Q: What does LDA give for AsCa3Cd2P3 (space group Cm)?
A: The energy of formation is -0.82 eV per atom.

Q: What does HSE06 give for ordered Zr0.75Ti0.25Se2 (space group Cmmm)?
A: The energy of formation is -1.31 eV per atom.

Task: estimate the HSE06 result for CoFePt4 (space group P21/m) (remark: doubtful: it includes the strain energy of another functional's geometry).
Answer: energy of formation -0.39 eV per atom

Q: What does HSE06 give for CrSn2 (space group Fddd)?
A: The energy of formation is 0.50 eV per atom.

Q: What does PBEsol give for FeGaV2 (space group Ama2)?
A: The energy of formation is -0.29 eV per atom.

Task: estimate the r2SCAN result for BaYCu2Si2 (space group P-3m1).
Answer: energy of formation -0.53 eV per atom

Q: What does PBEsol give for AlGa4In3N6Sb2 (space group Pm)?
A: The energy of formation is -0.17 eV per atom.

Q: What does MACE-MPA-0 (machine-learned potential) give for AsKO3 (space group Immm)?
A: The energy of formation is -1.54 eV per atom.

Q: What does PET-OMat-S (machine-learned potential) give for Bi4Se4Sn (space group C2/m)?
A: The energy of formation is -0.18 eV per atom.

Q: What does MACE-MPA-0+D3(BJ) (machine-learned potential) give for Al2Ga2P3Sb (space group Cm)?
A: The energy of formation is -0.37 eV per atom.

Q: What does r2SCAN give for thortveitite (O7Sc2Si2) (space group C2/m)?
A: The energy of formation is -3.45 eV per atom.

Task: estimate the HSE06 result for AgBaBi2Cu (space group P4/nmm).
Answer: energy of formation -0.49 eV per atom

Q: What does PBEsol give for ordered AlP0.5Sb0.5 (space group Pmc21)?
A: The energy of formation is -0.30 eV per atom.

Task: estimate the PBEsol result for Rh12TiV3 (space group Im-3m).
Answer: energy of formation -0.46 eV per atom

Q: What does PBEsol give for Ga3Hf2Ir (space group R-3m)?
A: The energy of formation is -0.59 eV per atom.

Task: estimate the r2SCAN result for AuPd2V (space group Cmcm) (remark: not the ground state).
Answer: energy of formation -0.22 eV per atom

Task: estimate the r2SCAN result for HgPb3Se2Te2 (space group R3m).
Answer: energy of formation -0.44 eV per atom

Task: estimate the r2SCAN+D3(BJ) result for ordered InAs0.4Sb0.6 (space group R3m) (remark: doubtful: it includes the strain energy of another functional's geometry).
Answer: energy of formation -0.25 eV per atom

Task: estimate the vdW-DF-C09 result for Hg3Zn3Se4Te2 (space group Cm) (remark: doubtful: it includes the strain energy of another functional's geometry).
Answer: energy of formation -0.30 eV per atom

Q: What does LDA give for MoSi2-type Zr2Pd (space group I4/mmm) (remark: doubtful: it includes the strain energy of another functional's geometry)?
A: The energy of formation is -0.48 eV per atom.

Task: estimate the PBEsol result for NiSi3Ta (space group P2/m).
Answer: energy of formation -0.26 eV per atom

Task: estimate the PBEsol result for As3PRh4V4 (space group Pm).
Answer: energy of formation -0.59 eV per atom

Q: What does MS-B86bl give for 75R-SiC (space group R3m)?
A: The energy of formation is -0.28 eV per atom.
Measurements on SiC (F-43m) find a formation enthalpy of -73.1 kJ/mol, or -0.379 eV per atom (give or take 0.033, at 298 K).

Q: What does r2SCAN give for Cl4Cs2O2U (space group C2/m)?
A: The energy of formation is -2.56 eV per atom.